| crystal | symmetry | case | functional | remark | result | experiment |
|---|---|---|---|---|---|---|
| hexagonal cadmium sulfide | - | +1% uniaxial strain along [0001] | r²SCAN+D3(BJ) | - | volume 25 Å³/atom | unstrained CdS (P63mc): volume 25.12 Å³/atom (diffraction) |
| Cu₃CaB | P6̄m2, #187 | - | MACE-MPA-0 (machine-learned potential) | - | elastic constant C44 27.16 GPa; Poisson's ratio (Hill average) 0.305; longitudinal speed of sound in a polycrystal 4.547 km/s; transverse speed of sound in a polycrystal 2.407 km/s; elastic Debye temperature 327.7 K | - |
| Hg₄ZnSSeTe₃ | Cm, #8 | - | PET-MAD-S 1.6+D3(BJ) (machine-learned potential) | - | volume 30 Å³/atom | - |
| Zr2CSn MAX phase | P63/mmc | - | r2SCAN | - | density of states within about 0.2 eV of the Fermi level 0.384 states/eV per atom | - |
| B₄P₂AsSb | P3m1, #156 | - | GFN1-xTB (tight binding) | - | volume 13 Å³/atom | - |
| In₂LiNaO₄ | I4̄, #82 | - | LDA | - | mean electron mass 0.30 m_e | - |
| LiS₈ | P1̄, #2 | at 1.5 GPa | r²SCAN+D3(BJ) | - | density of states within about 0.2 eV of the Fermi level 0.241 states/eV per atom | - |
| WK₂RbS₄ | I4̄2m, #121 | - | PBEsol | doubtful: the cell and its end members may not have kept one structure | energy of mixing from K3WS4 and Rb3WS4 in the I-43m structure 0.588 meV/atom | - |
| HgTe | F-43m | +2% uniaxial strain along [111], other dimensions held | r2SCAN | without LO-TO splitting | top optical phonon 96 cm-1 | HgTe (zinc blende, F-43m): highest zone-centre phonon 116 cm⁻¹ (film, 1.5 K, resonant Raman scattering) |
| Ga₂Zr | P6/mmm, #191 | +1.5% shear strain between [0001] and [11-20] | PBEsol | doubtful | mean Fermi velocity 4.815 10⁵ m/s | - |
| NiAlGe | F-43m | at 12 GPa | N12 | without LO-TO splitting | top optical phonon 340 cm-1 | - |
| AlAuTi | P6̄m2, #187 | - | r2SCAN | - | density 9.117 g/cm³; mean distance to the nearest neighbour 2.659 Å; lattice constant a 4.367 Å; lattice constant c 2.998 Å; shortest distance from Au to another atom 2.521 Å | - |
| TiHf₃Se₈ | C2/m, #12 | - | PET-OMAD-S (machine-learned potential) | - | volume 23 Å³/atom | - |
| ZnHg3SSe2Te | Pmm2 | - | PET-OMAD-S (machine-learned potential) | - | energy of formation -0.3 eV/atom | - |
| Sn₂SeS₃ | C2, #5 | - | HSE12s | doubtful: it includes the strain energy of another functional's geometry | energy of mixing from SnSe2 and SnS2 in the I-42d structure 1.763 meV/atom | - |
| La3Zn2Al | P4/mmm | - | SevenNet-l3i5 (machine-learned potential) | - | bulk modulus 47 GPa | - |
| tantalum hemicarbide (Ta₂C) | R3̄m, #166 | - | HSEsol | - | calculated band gap 0.0 eV | Ta2C (hexagonal): band gap 0 eV (metallic, no gap) |
| cubic magnesium metasilicate perovskite | - | - | HSE06 | - | volume 8 Å³/atom | MgSiO3 (Pbca): volume 10.41 Å³/atom (diffraction) |
| CuAuLaCa | P3m1, #156 | - | PBEsol | - | elastic constant C13 38.38 GPa; elastic constant C33 118.7 GPa; elastic constant C44 21.17 GPa; Drude plasma energy (mean over directions) 3.331 eV; Drude plasma energy (in the basal plane) 3.297 eV; Drude plasma energy (along c) 3.397 eV | - |
| RuAl₂ | Pmmm, #47 | - | HSE12s | - | density of states within about 0.2 eV of the Fermi level 0.120 states/eV per atom | - |
| Ga₆PdY | P4/mmm, #123 | - | PBEsol | - | shear modulus (Hill average) 13.49 GPa; Young's modulus (Hill average) 38.52 GPa; elastic constant C11 95.02 GPa; elastic constant C12 80.35 GPa; elastic constant C13 86.51 GPa; elastic constant C33 115.6 GPa | - |
| Sc2LaNi | P4mm | - | PBEsol | - | bulk modulus 60 GPa | - |
| Pt₂TiZrSi₂ | P4̄m2, #115 | -2.4% biaxial strain in the (100) plane, other dimensions held | r²SCAN+D3(BJ) | - | static permittivity 19 | - |
| ZnYSi | I4₁md, #109 | on the lattice of LaZnSi | HSE06 | - | calculated band gap 0.0 eV | - |
| Al₄N₃P | P3m1, #156 | - | r2SCAN | - | density 3.011 g/cm³; mean distance to the nearest neighbour 1.943 Å; lattice constant a 3.272 Å; lattice constant c 10.77 Å; mean distance from the Al site to its first shell of neighbours 1.945 Å | - |
| AlNiRhTi | F4̄3m, #216 | - | BEEF-vdW | - | bulk modulus 173 GPa | - |
| MgCd2ZnS4 | Pm | - | PBEsol | - | mean electron mass 0.17 m_e | - |
| Cd₂Hg₂S₃Te | R3m, #160 | - | PBEsol | - | bulk modulus 54 GPa | - |
| InCuGeO₄ | I4̄, #82 | - | PBEsol | - | energy of formation -1.2 eV/atom | - |
| Ca4OS3 | Pmn21 | - | PBEsol | without LO-TO splitting | top optical phonon 374 cm-1 | - |
| BaMgPt2Zn | I-4m2 | - | PET-MAD-S 1.6 (machine-learned potential) | without LO-TO splitting | top optical phonon 280 cm-1 | - |
| ZnCd₂SeTeS | Cc, #9 | - | LDA | doubtful: it includes the strain energy of another functional's geometry | energy of mixing from Cd2ZnSeTe2 and Cd2ZnSeS2 in the Cmc21 structure 7.402 meV/atom | - |